Calculated properties

Task: estimate the WC result for hexagonal Li-Zn compound Li$_2$Zn (P6/mmm).
Answer: density of states within about 0.2 eV of the Fermi level 0.383 states/eV per atom, mean Fermi velocity 8.337 10⁵ m/s and elastic constant C12 16.46 GPa

Q: What does DFT-PBEsol give for tetragonal Ir-Co compound IrCo$_4$ (I4/mmm)?
A: The formation energy is 0.07 eV per atom.

Q: What does DFT-PBEsol give for orthorhombic Ta-Co-Al compound TaCoAl$_2$ (Fmmm) (+1.6% uniaxial strain along [010])?
A: The longest distance from Al to its first shell of neighbours is 2.752 Å and the mean transverse strain is -0.466 %.

Task: estimate the rSCAN result for body-centered cubic elemental magnesium.
Answer: density of states within about 0.2 eV of the Fermi level 0.394 states/eV per atom

Q: What does PET-MAD-S 1.6 (machine-learned potential) give for CuPt-ordered InGaSb$_2$ (R3m)?
A: The energy relative to the Cm structure is -224.2 meV/atom.

Task: estimate the DFT (LDA) result for trigonal MoSiC$_2$ (P3m1) (+2.4% biaxial strain in the (0001) plane, other dimensions held).
Answer: density of states within about 0.2 eV of the Fermi level 0.315 states/eV per atom and mean Fermi velocity 3.316 10⁵ m/s

Q: What does DFT (LDA) give for MgSnO2 (Imma) (+0.5% uniaxial strain along [010])?
A: The energy relative to the unstrained cell is 0.272 meV/atom and the uniaxial stress, positive in tension is 1.074 GPa.

Task: estimate the r2SCAN+rVV10+SOC result for rhombohedral PbSb$_2$S$_2$Te$_2$ (R$\bar{3}$m).
Answer: volume 28.8 Å³ per atom

Task: estimate the MACE-MPA-0 (machine-learned potential) result for hexagonal Ag-Cu-Sn compound Ag$_2$CuSn$_3$ (P6$_3$/mmc) (remark: without LO-TO splitting).
Answer: highest zone-center phonon frequency 167 cm⁻¹

Q: What does SevenNet-l3i5 (machine-learned potential) give for tetragonal PbSnO$_2$Te (I4mm)?
A: The shear modulus (Hill average) is 16.11 GPa, the Young's modulus (Hill average) is 43.02 GPa, the elastic constant C11 is 94.86 GPa, the elastic constant C12 is 79.21 GPa, the elastic constant C13 is 17.31 GPa and the elastic constant C33 is 42.81 GPa.

When TiNi (P21/m) at ambient pressure is measured, the volume is 13.64 Å³/atom (diffraction).
Q: What does MEAM (force field) give for hexagonal TiNi (titanium nickelide) (P$\bar{6}$m2) (at 7.5 GPa)?
A: The volume is 13.3 Å³ per atom.

Q: What does r2SCAN+D3(BJ) give for hexagonal Ga$_2$TeSe (P6$_3$mc) (remark: doubtful)?
A: The Poisson's ratio (Hill average) is 0.230.

When TiO2 (tetragonal) at ambient pressure is measured, the density is 4.27 g/cm³.
Task: estimate the DFT-PBE result for cubic TiO$_2$ (titanium(IV) oxide) (Fd$\bar{3}$m) (at 1.5 GPa).
Answer: lattice constant a 8.359 Å, density 1.816 g/cm³, mean distance to the nearest neighbour 1.810 Å and mean distance from the Ti site to its 4 nearest neighbours 1.810 Å

Q: What does PBE+D3(BJ) give for orthorhombic Mo$_3$SnS$_4$Se$_4$ (Pmm2)?
A: The lattice constant a is 3.244 Å, the lattice constant b is 12.37 Å, the lattice constant c is 5.961 Å, the density is 5.907 g/cm³, the mean distance to the nearest neighbour is 2.471 Å and the shortest distance from Se to its first shell of neighbours is 2.538 Å.

Q: What does DFT (r2SCAN) give for monoclinic NbPt$_3$S$_4$Se$_4$ (P2/m)?
A: The calculated band gap is 0.00 eV.

Task: estimate the RPBE result for a two-dimensional crystal of ReSTe.
Answer: density of states within about 0.2 eV of the Fermi level 0.928 states/eV per atom